Simulation summary

With PET-OMAD-S (machine-learned potential), we obtain for Au2In4Sn in I4mm a volume of 23 Å³ per atom. With PET-OMAD-S+D3(BJ) (machine-learned potential), we obtain for HBr in I4mm, #107 a volume of 21 Å³ per atom. Measurements on HBr (Cmc21) find a volume of 23.36 Å³/atom (diffraction).